Calculated properties

HSE06 run on Hf2CuAs4 (space group P-4m2) finished: calculated band-gap energy = 0.0 eV
PBEsol run on Cs2CdGeCl6 (space group Fm-3m) finished: calculated min. direct gap = 2.475 eV
CHGNet 0.3.0+D3(BJ) (machine-learned potential) run on δ-GaSe, -1% [11-20] uniaxial strain finished: average volume per atom = 24 Å^3/atom [measured: unstrained GaSe (P63mc): volume = 24.41 Å³/atom (diffraction)]
r²SCAN run on Hf2GaBi3 (space group P-4m2), -1.5% (001) biaxial strain finished: out-of-plane strain normal to (001) = 0.906 %
HSE06+BSE run on MgLu2O4 (space group Cmce) finished: BSE refractive index at 589 nm = 2.092
r2SCAN+SOC run on Pd3PtGe4 (space group Pm) finished: calculated band-gap energy = 0.0 eV
r2SCAN+SOC run on Ta4Pd5Pt (space group Cmmm) finished: electronic density of states near the Fermi level (within about 0.4 eV) = 0.635 states/eV per atom, energy of mixing ΔE_mix (reference states: Ta2Pd3 and Ta2Pt3, both in space group I4/mmm) = -31.80 meV/atom
r²SCAN run on PbTa2O6 (space group P4/mmm), +0.75% [001] uniaxial strain (remark: without LO-TO splitting) finished: highest optical phonon frequency at Γ = 866 cm⁻¹
r²SCAN run on GaInAsBi (space group P3m1) (remark: without LO-TO splitting) finished: highest optical phonon frequency at Γ = 244 cm⁻¹
HISS run on In3BN4 (space group P-43m) finished: average volume per atom = 12 Å^3/atom
revTPSS run on InGaSb2 (space group P3m1) (remark: doubtful: it includes the strain energy of another functional's geometry) finished: formation enthalpy = 0.0 eV per atom
PBEsol run on Ru4Al3Sn (space group Pmmm) finished: K0 = 216 GPa